DFT results

Al2CuTe6Zn2 (P1) / PET-OMat-S (machine-learned potential) / mean atomic volume 30.3 A^3/atom
F6InMnV (P312) / PET-OMat-S (machine-learned potential) / mean atomic volume 17.7 A^3/atom
CdI2-type VBr2 (P-3m1) / r²SCAN+D3(BJ) (remark: not the ground state) / mean atomic volume 25.6 A^3/atom
Sr3MgPd3 (Cmcm) / DFT (PBEsol) / mean atomic volume 25.3 A^3/atom
SrCu2SiS4 (I-42m) / r2SCAN meta-GGA / mean atomic volume 19.7 A^3/atom
GeNi6Se8Sn (Imm2) / DFT (PBEsol) / mean atomic volume 19.9 A^3/atom
BaSi8Sr3 (P-3m1) / DFT-LDA / mean atomic volume 22.8 A^3/atom
BIr (Pnma) / DFT (PBEsol) / mean atomic volume 11.1 A^3/atom
barite-type ClO4Tl / r²SCAN+rVV10 / mean atomic volume 15.9 A^3/atom; vs measured: volume 17.02 Å³/atom (diffraction)
LaNa2S4Sb (P2/m) / HSE06 hybrid DFT / mean atomic volume 24.2 A^3/atom
Zr2MoGe2 (P4/mbm) / DFT-LDA / mean atomic volume 17.0 A^3/atom
CoNi4Cu2 (C2/m) / r2SCAN meta-GGA / mean atomic volume 10.8 A^3/atom
MnRhTe (F-43m) / PET-OMat-S (machine-learned potential) / mean atomic volume 19.6 A^3/atom
BGaNP (P3m1) / r2SCAN meta-GGA / mean atomic volume 11.8 A^3/atom
GePtSiTi2 (Pmc21) / r2SCAN meta-GGA / mean atomic volume 15.2 A^3/atom
Ag3Te (P63/mmc) / r2SCAN meta-GGA / mean atomic volume 20.8 A^3/atom
C4MoTiZr3 (Cm) / MACE-MPA-0 (machine-learned potential) / mean atomic volume 13.2 A^3/atom
BrClI10Mn4 (Imm2) / r²SCAN+rVV10 / mean atomic volume 33.4 A^3/atom
Ge4SSe3 (Cmc21) / r²SCAN+rVV10 / mean atomic volume 23.0 A^3/atom
Cu2O2S2Sr2Zn (I4/mmm) / DFT (PBEsol) / mean atomic volume 15.3 A^3/atom
Al6Co3Cu2Ir3 (Pm) / MACE-MPA-0 (machine-learned potential) / mean atomic volume 13.6 A^3/atom
O4SrW (I41/amd) / MS0 / mean atomic volume 17.2 A^3/atom
CNNa (Pnma) / r2SCAN meta-GGA / mean atomic volume 25.9 A^3/atom
Ba2LiAg3Ge4 (P-4m2) / r2SCAN meta-GGA / mean atomic volume 23.0 A^3/atom